Simulation summary

## B2 YZn (Pm-3m)
r2SCAN, for the best-conducting or the mean polarisation results
lowest plasmon excitation energy (polarization-averaged or polarized along the best-conducting direction): 12.73 eV

## PtSnSe (Pca21)
r2SCAN, of the electrons alone, at long wavelengths results
refractive index (RI): 4.525
birefringence: 0.082

## demicheleite-(Cl) (BiSCl)
optB86b-vdW results
ρ_calc: 5.96 g/cm³
energy above the convex hull of competing phases: -37 meV atom⁻¹
measured: density 6.04 g/cm³ (298 K, X-ray)

## wurtzite LaN (P63mc)
r2SCAN, harmonic results
lowest zone-centre optical mode frequency calculated with r2SCAN (negative if imaginary): 94 cm⁻¹
max. phonon frequency at q = 0 (r2SCAN, without NAC): 388 cm⁻¹
lowest cell-doubling phonon frequency (r2SCAN, negative if imaginary): 56 cm⁻¹
r²SCAN minimum phonon frequency (negative if imaginary, otherwise set to 0): 0 cm⁻¹
maximum phonon energy ħω_max (r²SCAN): 540 cm⁻¹
mean phonon wavenumber at the r²SCAN level: 240 cm⁻¹

## KSbO2 (C2/c)
rev-vdW-DF2 results
ρ_calc: 4.31 g/cm³
energy above the convex hull of competing phases: -38 meV atom⁻¹

## Be2PdS3 (Imm2)
r2SCAN results
calculated E_g: 0.00 eV

## PbF2 (Fm-3m)
HSE06 results
average volume per atom: 17.6 Å3/atom
measured: volume 17.46 Å³/atom (diffraction)

## Li2HfH4 (R-3m)
r2SCAN results
ρ_calc: 5.27 g/cm³
energy above the convex hull of competing phases: 57 meV atom⁻¹
cohesion energy: 3.13 eV atom⁻¹
DOS(E_F): 0.11 per eV per atom

## gamma-Ag3SI
r2SCAN+rVV10 results
magnetization M: 0.00 μB/atom

## Ag2O3 (Fdd2), spin-paired calculation
r2SCAN+D4 results
average volume per atom: 12.3 Å3/atom
measured: Ag2O3 (Fdd2): volume 12.36 Å³/atom (diffraction)

## AgMo6S8 (R-3)
r2SCAN+rVV10 results
ρ_calc: 5.79 g/cm³
energy above the convex hull of competing phases: 39 meV atom⁻¹
cohesion energy: 5.01 eV atom⁻¹
DOS(E_F): 0.49 per eV per atom

## β-Ga2Se3 (Cc)
r2SCAN+rVV10 results
ΔH_f: -0.69 eV atom⁻¹
measured: Ga2Se3 (phase not stated): formation enthalpy -406 kJ/mol (298 K, emf cell)

## PaGeSb (P4/nmm)
r2SCAN results
ΔH_f: -0.52 eV atom⁻¹

## Pt4Ag4Cd (I4/mmm)
PBE results
average volume per atom: 16.9 Å3/atom

## ordered Mg0.125Hg0.625Zn0.25 (Amm2)
r2SCAN results
width of the spectral range with hyperbolic behavior: 0.00 eV
C* value in CIELAB colour space: 2
L*: 93
CIELAB a*: -1
b* component in CIE L*a*b* color space: 1
smallest principal plasma frequency ħω_p: 6.07 eV

## Be2Os(CN)6 (Immm)
PBEsol results
remark: without LO-TO splitting
highest phonon wavenumber at q = 0 (without LO–TO splitting): 2226 cm⁻¹